Calculated properties

Task: estimate the PBEsol result for Cd4HgSe5 (I-4).
Answer: bulk modulus 52 GPa

Q: What does MACE-MPA-0+D3(BJ) (machine-learned potential) give for LaNbO6Pb2 (Amm2) (+1.5% biaxial (001) strain at constant perpendicular cell length)?
A: The energy relative to the unstrained cell is 4.091 meV/atom and the mean in-plane stress, positive in tension is 2.356 GPa.

Q: What does GFN1-xTB (tight binding) give for AgCl3Cu2 (I-4m2) (remark: without LO-TO splitting)?
A: The highest zone-center phonon frequency is 243 cm-1.

Q: What does PET-OMat-S (machine-learned potential) give for zinc blende OZn (+3% (111) biaxial strain) (remark: without LO-TO splitting)?
A: The highest zone-center phonon frequency is 346 cm-1.
Measurements on OZn (P63mc) find a highest zone-centre phonon of 552 cm⁻¹ (the silent B1 mode, at 10 K, by inelastic neutron scattering, on a single crystal).